At the PET-MAD-S 1.6+D3(BJ) (machine-learned potential) level, C8H8ClNO6 (space group P-1) shows a volume of 9.9 Å³ per atom. When it is measured, the volume is 10.37 Å³/atom (223 K, diffraction).
According to rev-vdW-DF2, ReTe2 (space group P-3m1) has a volume of 25.3 Å³ per atom.
According to rev-vdW-DF2, xenon (space group P63/mmc) has a shear modulus (Hill average) of 1.97 GPa, a Young's modulus (Hill average) of 4.91 GPa, an elastic constant C11 of 6.01 GPa, an elastic constant C12 of 2.35 GPa, an elastic constant C13 of 1.28 GPa and an elastic constant C33 of 7.25 GPa.
According to r2SCAN, InScGe2O7 (space group C2) has a hole mass (harmonic mean over directions) of 1.606 m_e, a shear modulus (Hill average) of 55.43 GPa, a Young's modulus (Hill average) of 148.1 GPa, a Poisson's ratio (Hill average) of 0.336 and a longitudinal speed of sound in a polycrystal of 6.754 km/s.